Measurements on InAs (F-43m) find a Poisson's ratio of 0.3, a longitudinal speed of sound of 4.35 km/s and a transverse speed of sound of 2.35 km/s. Measurements on InAs (sphalerite, F-43m) find a Debye temperature of 249 K (0 K). Calculations on rock-salt InAs (space group Fm-3m) with DFT (r2SCAN) yield a C44 of 21.63 GPa, a Poisson's ratio νH in the Hill approximation of 0.305, a longitudinal sound velocity vl (polycrystalline) of 4.102 km/s, a polycrystalline transverse sound velocity of 2.171 km/s and a Debye temperature from elastic wave velocities of 254.2 K.

With DFT (LDA), we obtain for a 2D form of FeBi2Se4 a spin polarisation near the Fermi level of -59.08 % and a maximum atom-resolved spin moment of 3.126 μB.

Calculations on BiSbI (space group Cm) with DFT (LDA) yield an atomic volume of 34.2 Å³/atom.

Calculations on tetragonal ordered Ga0.8Al0.2N (space group I-4m2) with DFT (r2SCAN) yield an ε(0) of 9.5.

In experiments on Al (Fm-3m), the volume is 16.41 Å³/atom (diffraction). With PET-OMat-S (machine-learned potential), we obtain for cubic Al (space group Ia-3d) an atomic volume of 23.7 Å³/atom.

Experiment gives unstrained CaH12O6Br2 (P321) a = 8.164, c = 4.016 Å (single crystal, X-ray diffraction) and a density of 2194 kg/m³ (297 K). Calculations on CaH12O6Br2 (space group P321) (-0.5% uniaxial strain along [0001]) with DFT-PBEsol yield a lattice parameter along the a axis of 8.010 Å, a unit-cell edge length c of 3.901 Å, a density of 2.359 g cm⁻³, a mean nearest-neighbor separation of 1.183 Å, a shortest bond length from Ca to its first coordination sphere of 2.427 Å and a longest Ca–neighbour distance in the first coordination sphere of 2.556 Å.

Calculations on Fe5Co2Pd3 (space group P4/mmm) with EAM (force field) yield a modulus of rigidity (Hill average) of 47.77 GPa, an E_Hill of 130.8 GPa, a C11 of 233.5 GPa, a C12 of 119.1 GPa, a C13 of 158.8 GPa and a C33 of 171.3 GPa.

With DFT (LDA), we obtain for rhombohedral Cd2AsH (space group R3m) (under an applied pressure of 2 GPa) a D(E) averaged from about 0.2 eV below to about 0.2 eV above EF of 0.160 states/eV per atom and a ⟨vF⟩ of 4.557 10⁵ m/s.

With DFT-PBE, we obtain for rhombohedral GaLuO3 (space group R-3) (remark: doubtful: it includes the strain energy of another functional's geometry) an E_f of -2.57 eV per atom.

Calculations on monoclinic LuInAl2O6 (space group Cm) with DFT-PBE (remark: doubtful) yield a mh* (harmonic average over directions) of 3.643 m0.

As measured, NiGa (Pm-3m) has a = 2.88 Å (CsCl type). With DFT-PBE, we obtain for B2 NiGa (space group Pm-3m) a density of 8.571 g cm⁻³, a mean nearest-neighbor separation of 2.528 Å, a lattice parameter along the a axis of 2.919 Å and an average Ni-site bond length (8 nearest neighbors) of 2.528 Å.

Calculations on Y3Si6N11 (space group P4bm) with DFT-PBEsol yield an atomic volume of 11.9 Å³/atom.